We ran r2SCAN+D3(BJ) on crystalline borazine (BH2N) (under an applied pressure of 0.5 GPa) and found that its length of lattice vector a is 5.201 angstrom, its lattice parameter c is 15.51 angstrom, its mass per unit volume is 1.275 g/cm³, its average nearest-neighbor distance is 1.100 angstrom, its minimum distance from H to its nearest neighbors is 1.008 angstrom and its first-shell H bond distance (max.) is 1.194 angstrom. In the lab, BH2N (tetragonal, P41212) at ambient pressure shows a density of 1.115 g/cm³ (115 K, calculated from lattice parameters). In the lab, BH2N (P43212) at ambient pressure shows a = 5.463, c = 16.315 Å (diffraction).

We ran DFT (r2SCAN) on Ba8LaO10Y (P4, tetragonal) and found that its length of lattice vector a is 8.551 angstrom, its lattice parameter c is 5.454 angstrom, its mass per unit volume is 6.190 g/cm³ and its average nearest-neighbor distance is 2.508 angstrom.